Computed values

CrB-type NbB (Cmcm) by SevenNet-0 (machine-learned potential) => atomic volume 11.6 Å³/atom; vs measured: volume 11.39 Å³/atom (diffraction)
cubic NbC by AM05 => atomic volume 10.9 Å³/atom; vs measured: volume 11.16 Å³/atom (diffraction)